Computed values

At the GGA-PBEsol level, PdNi3Si4 (space group Pm) (+1.5% (001) biaxial strain) shows a volume of 12.7 A^3/atom. At the LDA level, WMoTe4 (space group P-6m2) (remark: doubtful: it includes the strain energy of another functional's geometry) shows a ΔH_f of -0.19 eV/atom. According to GGA-PBEsol, fluorite-type CoSi2 (space group Fm-3m) has an elastic stiffness constant C44 of 91.52 GPa. In experiments on it, the C44 is 84 GPa (single crystal, 298 K, ultrasonic). At the GLLB-SC level, GeSnSi4N8 (space group P1) (uniaxial strain ∥ [100]: +2.4%) shows a calculated energy band gap of 4.44 eV. At the GGA-PBEsol level, TiSn3Se8 (space group Cmmm) (at 1 GPa) shows a crystal density of 5.888 g cm⁻³ and an average distance from each atom to its closest neighbor of 2.661 Å. At the LDA level, rutile hafnium oxide shows a volume of 12.1 A^3/atom. As measured, HfO2 (P21/c) has a volume of 11.53 Å³/atom (diffraction). According to GGA-PBEsol, SbBP2 (space group P3m1) has an electronic density of states near the Fermi level (within about 0.4 eV) of 0.274 states/eV per atom. According to LDA, a 2D form of ZnBi2Te4 (biaxially strained in plane by +3.6%) has a valence band maximum below the vacuum level of 5.39 eV. According to CHGNet 0.3.0 (machine-learned potential), Ti4CN3 (space group Cmmm) (+2% (001) biaxial strain) has a volume of 9.9 A^3/atom. At the GGA-PBE level, Ba2NbSnO6 (space group Pmm2) shows a volume of 15.0 A^3/atom. According to PET-OMat-S (machine-learned potential), Pt3Au5 (space group P4mm) has a bulk elastic modulus of 170 GPa. According to GGA-PBEsol, SnSi3Ge4 (space group Amm2) (-1.2% uniaxial strain along [010]) has a volume of 22.9 A^3/atom.